Computed values

crystal & symmetry & theory & volume [Å³ per atom] & experiment \\
\hline
zinc-blende CdS & F-43m & r2SCAN & 25.3 & volume 24.81 Å³/atom (diffraction) \\